* LaYO3 (lanthanum yttrium oxide) in #187: LDA calculated direct band gap 1.952 eV
* AlSb in F-43m, +1.5% biaxial strain in the (001) plane: PBE+SOC calculated direct band gap 0.875 eV [expt.: AlSb (F-43m): smallest direct gap = 2.22 eV (single crystal, 300 K, p-type, electroreflectance)]
* HfWCN in P3m1: PBEsol (remark: without LO-TO splitting) highest optical phonon frequency at Γ 723 cm^-1
* Al2 In1 N4 Sc1 in #82: PET-MAD-S 1.6 (machine-learned potential) arithmetic mean of the Voigt and Reuss shear moduli 80.05 GPa, isotropic Young's modulus in the Voigt–Reuss–Hill (VRH) scheme 207.8 GPa, elastic stiffness c11 241.5 GPa, elastic stiffness c12 139.7 GPa, elastic stiffness c13 142.6 GPa, elastic stiffness c33 211.9 GPa
* AlB2-type magnesium diboride, external pressure of 5 GPa: WC electronic density of states near the Fermi level (within about 0.2 eV) 0.232 states/eV per atom, ⟨vF⟩ 8.441 10⁵ m/s
* Br1 F1 Rb2 in #123: PBEsol B0 17 GPa
* Bi1 Cs1 Se2 in #166, keeping the TlBiSe2 lattice: vdW-DF-C09 CBM effective mass 0.17 m_e
* NiAs-type nickel(II) telluride: r²SCAN B0 106 GPa [expt.: bulk modulus = 103 GPa]
* AlB2-type tantalum diboride: PBE electronic density of states near the Fermi level (within about 0.2 eV) 0.350 states/eV per atom, ⟨vF⟩ 8.516 10⁵ m/s
* ordered Mg0.5Zn0.5Se in #186: PBEsol elastic stiffness c13 35.96 GPa, elastic stiffness c33 98.78 GPa, elastic stiffness c44 15.85 GPa, Voigt-Reuss-Hill Poisson ratio ν_VRH 0.339, speed of sound (longitudinal, polycrystalline) 4.393 km/s, polycrystalline transverse sound velocity 2.168 km/s
* Al1 B1 P2 in #115: PBE (remark: doubtful) CBM effective mass 0.43 m_e
* ordered Na0.5Li1.5S in #224: PET-OMAD-S (machine-learned potential) B0 36 GPa
* ordered GaP0.5Sb0.5 in #156: PBE electronic density of states near the Fermi level (within about 0.2 eV) 0.056 states/eV per atom
* As2 S1 Zr2 in #164: r²SCAN+rVV10 mean atomic volume 23.3 Å3/atom
* c-boron nitride, biaxially strained by -1.5% in the (001) plane: GFN1-xTB (tight binding) mean atomic volume 5.8 Å3/atom [expt.: unstrained BN (F-43m): volume = 5.91 Å³/atom (diffraction)]
* B1 lithium hydride: PET-OMAD-S (machine-learned potential) arithmetic mean of the Voigt and Reuss shear moduli 37.62 GPa, isotropic Young's modulus in the Voigt–Reuss–Hill (VRH) scheme 84.55 GPa, elastic stiffness c11 87.13 GPa, elastic stiffness c12 12.62 GPa, elastic stiffness c44 37.86 GPa, Voigt-Reuss-Hill Poisson ratio ν_VRH 0.124 [expt.: shear modulus = 35.6 GPa (polycrystal, 298 K, 7Li isotope, ultrasound), Young's modulus = 78.1 GPa (polycrystal, 298 K, 6Li isotope, ultrasound), C11 = 66.8 GPa (single crystal, 298 K, 7Li isotope, adiabatic), C12 = 15.4 GPa (single crystal, 298 K, 7Li isotope, adiabatic), C44 = 42.4 GPa (single crystal, ultrasonic sound velocity), Poisson's ratio = 0.089 (polycrystal, 298 K, 7Li isotope, Voigt average of single-crystal constants, ultrasound)]
* Pt (platinum) in #225, biaxially strained by +3% in the (001) plane: PBE resistivity–mean free path product in the basal plane 3.780 10⁻¹⁶ Ω m², ρ × λ parallel to the c axis 3.667 10⁻¹⁶ Ω m², strain energy 13.77 meV/atom, mean in-plane stress σ∥ (positive = tensile) 4.348 GPa
* ordered Ta0.5Nb0.5C in #187: PBEsol+SOC mean atomic volume 11.4 Å3/atom
* NaCl-type sodium bromide: r²SCAN hole effective mass (harmonic mean over directions) 1.014 m_e
* Al (aluminum) in #225, external pressure of 6 GPa: rSCAN electronic density of states near the Fermi level (within about 0.2 eV) 0.337 states/eV per atom, ⟨vF⟩ 15.33 10⁵ m/s
* Ti2Pt2GeSi in P-4m2, +2.25% shear strain between [001] and [110]: PET-OMAD-S (machine-learned potential) strain energy 2.305 meV/atom, σ_shear 1.912 GPa
* B1 potassium fluoride: PBEsol arithmetic mean of the Voigt and Reuss shear moduli 18.39 GPa, isotropic Young's modulus in the Voigt–Reuss–Hill (VRH) scheme 46.82 GPa, elastic stiffness c11 72.72 GPa, elastic stiffness c12 15.15 GPa, elastic stiffness c44 13.52 GPa [expt.: shear modulus = 16 GPa, Young's modulus = 42.58 GPa (NaCl structure, polycrystal, 298 K, Voigt-Reuss-Hill average of single-crystal constants, from single-crystal elastic constants), C11 = 64.9 GPa (cubic, single crystal, 295 K), C12 = 15.2 GPa (single crystal, 300 K), C44 = 12.5 GPa (rocksalt)]
* MgS (magnesium sulfide) in #216: LDA B0 62 GPa [expt.: MgS (Fm-3m): bulk modulus = 78.9 GPa]
* ordered CdS0.5Se0.5 in #115: PBE CBM effective mass 0.08 m_e
* IrCuAl4 in I422: PBE (remark: doubtful: it includes the strain energy of another functional's geometry) formation energy -0.41 eV per atom
* wurtzite zinc sulfide, uniaxial strain ε = +1.6% along [0001]: SevenNet-0 (machine-learned potential) mean atomic volume 20.4 Å3/atom [expt.: unstrained ZnS (P63mc): volume = 19.81 Å³/atom (diffraction)]
* RuNi in R-3m: SevenNet-l3i5 (machine-learned potential) mean atomic volume 12.7 Å3/atom
* cubic SrF2 in Fm-3m, -2.4% biaxial strain in the (001) plane: PET-OMat-S (machine-learned potential) strain energy 7.898 meV/atom, mean in-plane stress σ∥ (positive = tensile) -3.223 GPa
* Ir1 Ru1 in #164: LDA mean atomic volume 13.5 Å3/atom
* half-Heusler YNiSb: PET-OMAD-S (machine-learned potential) Voigt-Reuss-Hill Poisson ratio ν_VRH 0.249, speed of sound (longitudinal, polycrystalline) 4.896 km/s, polycrystalline transverse sound velocity 2.829 km/s, Debye temperature derived from elastic moduli 341.3 K
* In2 Ni1 in #140: PBEsol B0 91 GPa
* Ag1 Sn1 in #164, keeping the AgAl lattice: PET-OMAD-S (machine-learned potential) lowest Γ-point phonon frequency excluding acoustic modes (imaginary reported as negative) 51.29 cm^-1